Simulation summary

crystal; symmetry; case; theory; remark; E_f [eV/atom]; experiment
MgTiO3; C2/c, monoclinic; -; DFT (PBEsol); -; -2.99; MgTiO3 (geikielite, R-3): formation enthalpy = -1572.6 kJ/mol (298.15 K)
ordered Sn0.5Ge0.25Si0.25; P-4m2, tetragonal; -; MACE-MPA-0 (machine-learned potential); -; 0.08; -
Mg6S5Se; P3m1, trigonal; -; WC; doubtful: it includes the strain energy of another functional's geometry; -1.40; -
MoP; P6_3/mmc, hexagonal; initialized in the P63/mmc phase; PET-OMAD-S (machine-learned potential); -; -0.72; -
CsCl-type RuTi; -; -; DFT-LDA; -; -0.76; formation enthalpy = -154 kJ/mol (calorimetry)
Ni3Cu3Sn2; Pm, monoclinic; -; DFT (PBEsol); -; -0.12; -
ordered Ge0.5Si0.5O2; F-43m, cubic; -; DFT (PBEsol); -; -2.10; -
ZrTiCo2As2; P-4m2; -; PET-OMat-S+D3(BJ) (machine-learned potential); -; -0.89; -